DFT results

PET-OMat-S (machine-learned potential) predicts that HfNb5CN5 in No. 156 (at 8 GPa) has a cell volume per atom of 11.0 Å3/atom.

PET-MAD-S 1.6 (machine-learned potential) predicts that Sn2CGe in No. 160 has a minimum optical phonon frequency ω_min at the Γ point (imaginary modes negative) of 32.08 cm-1.

GLLB-SC gives cubic perovskite BaTiO3 an electron band mass of 0.80 m0. As measured, BaTiO3 (P4mm) has an electron mass of 6.5 m_e (n-type).

rev-vdW-DF2 predicts that Hf2Ta2TiSe10 in No. 156 has a cell volume per atom of 22.9 Å3/atom.

PBE gives YTaO4 in No. 115 a direction-averaged hole mass mh (harmonic mean) of 1.426 m0.

LDA predicts that Ga4TeSeS2 in No. 156 (+1.6% biaxial strain in the (0001) plane) has a theoretical direct band gap of 0.222 eV.

r2SCAN gives marcasite-type OsP2 in Pnnm (+2% uniaxial strain along [100], other dimensions held) (remark: doubtful) a static k value of 28.4.

PBEsol predicts that ZrNbO4 in P-4m2 (-1.5% biaxial strain in the (001) plane) has a cell volume per atom of 10.4 Å3/atom.

PBEsol predicts that Zn2BiNbN4 in No. 6 (+1.5% biaxial strain in the (010) plane) has an a-axis length of 5.409 angstrom, a lattice parameter b of 3.155 angstrom, a lattice constant c of 6.281 angstrom, a density of 7.572 g/cm^3, an average nearest-neighbour interatomic distance of 2.016 angstrom and a largest N–ligand distance in the first coordination shell of 2.354 angstrom.

WC predicts that hcp Pb in No. 194 has a DOS within ~0.2 eV of EF of 0.546 states/eV per atom.

LDA gives Ga4P in No. 215 a DOS within ~0.2 eV of EF of 0.349 states/eV per atom.

SevenNet-0 (machine-learned potential) gives Ba2ZrSnO6 in No. 123 a cell volume per atom of 15.0 Å3/atom.

PBE predicts that FeBi in No. 63 (remark: not the ground state) has a cell volume per atom of 20.6 Å3/atom.

MACE-MPA-0+D3(BJ) (machine-learned potential) predicts that an atomically thin sheet of Hf2ZrS2Se4 (-2% biaxial strain in its plane) has a strain energy of 8.709 meV per atom and an average in-plane stress σ2D (+ tensile, − compressive) of -1.862 N/m.

HSE06 predicts that an atomically thin sheet of C (+2% biaxial strain in its plane) has a theoretical energy gap of 0.00 eV.

HSE06@PBE predicts that CaGa2Se4 in No. 82 has a theoretical energy gap of 3.16 eV.

PBE gives RuTiCN in No. 156 a DOS within ~0.2 eV of EF of 0.566 states/eV per atom.

MACE-MPA-0 (machine-learned potential) predicts that CoNiGe2 in No. 4 has an enthalpy of formation of -0.20 eV per atom.

PBEsol gives GePbCSn in No. 156 a DOS within ~0.2 eV of EF of 0.498 states/eV per atom and an average band velocity magnitude at EF of 6.663 10⁵ m/s.

PBE gives BiSbSTe2 in Pm (+1.5% biaxial strain in the (001) plane) (remark: doubtful: the gap is so narrow that the bands may be crossed or inverted) a theoretical direct band gap of 0.275 eV.

r2SCAN predicts that SrGa2 in No. 191 has a DOS within ~0.2 eV of EF of 0.398 states/eV per atom and an average band velocity magnitude at EF of 5.677 10⁵ m/s.

rigid-ion Morse (force field) gives GeSi2O6 in No. 5 (+2.4% uniaxial strain along [100]) a cell volume per atom of 13.9 Å3/atom.

LDA gives Hf2Pt2SSe7 in No. 156 (+1.5% biaxial strain in the (0001) plane) a DOS within ~0.4 eV of EF of 0.165 states/eV per atom.

PET-OMAD-S (machine-learned potential) gives In5AlP6 in No. 115 a Voigt–Reuss–Hill shear modulus of 32.23 GPa, a modulus of elasticity (Hill average) of 83.37 GPa, a C11 of 117.2 GPa, a C12 of 31.09 GPa, a C13 of 53.50 GPa and a C33 of 94.29 GPa.

revPBE gives Mo5Cr2 in No. 69 (-1% biaxial strain in the (001) plane) a DOS within ~0.2 eV of EF of 0.725 states/eV per atom.

r2SCAN gives cubic AlSb a compression modulus of 56 GPa. In experiments on AlSb (F-43m), the bulk modulus is 57 GPa (zincblende, EDXD).

GW (G0W0 from PBE) gives rutile HfO2 in No. 136 a theoretical direct band gap of 5.575 eV. Experimentally, HfO2 (monoclinic, P21/c) has a smallest direct gap of 5.61 eV (powder, 300 K, diffuse reflectance).

GFN1-xTB (tight binding) gives SnGe5 in No. 44 (+0.8% biaxial strain in the (100) plane) a cell volume per atom of 25.6 Å3/atom.

LDA predicts that W5Co3Pt2 in No. 123 has a DOS within ~0.2 eV of EF of 0.620 states/eV per atom.

r²SCAN+D3(BJ)+SOC gives cubic ZnTe a cell volume per atom of 28.1 Å3/atom. As measured, it has a volume of 28.22 Å³/atom (diffraction).

LDA gives Ga2AlN3 in P3m1 (P3m1 order with 33% unlike pairs) (remark: doubtful: it includes the strain energy of another functional's geometry) an enthalpy of formation of -1.26 eV per atom.

PW91 predicts that AlBAsSb in R3m (+1.5% biaxial strain in the (0001) plane) has a DOS within ~0.2 eV of EF of 0.131 states/eV per atom.